DFT results

At the DFT (PBE) level, iron dititanate (FeTi2O5) (Cmcm, No. 63) shows a magnetic moment of 0.00 μ_B/atom.

At the DFT (r2SCAN) level, Cu2 La2 O6 Sr1 (I4/mmm, No. 139) shows a magnetic moment of 0.00 μ_B/atom.

At the DFT (r2SCAN) level, YCu2Be3 (P6/mmm) shows a magnetic moment of 0.00 μ_B/atom.

At the DFT (r2SCAN) level, P1 S1 U1 (P4/nmm, No. 129) (remark: the magnetic order is undecided) shows a magnetic moment of 0.85 μ_B/atom. In experiments on it, the saturation moment per atom is 0.3467 μB (5 K, spontaneous moment from easy-axis magnetisation).

At the HSEsol level, Br1 Cl3 Cs2 Zn1 (P2_12_12_1, No. 19) shows a magnetic moment of 0.00 μ_B/atom.

At the DFT (PBE) level, MnSbS2Br (C2/m) shows a magnetic moment of 0.00 μ_B/atom.

At the r²SCAN+rVV10 level, Cu1 Lu1 S3 Sr1 (Cmcm, No. 63) shows a magnetic moment of 0.00 μ_B/atom.

At the r²SCAN+rVV10 level, Co1 Fe2 Pt1 (Fm-3m, No. 225) shows a magnetic moment of 2.21 μ_B/atom.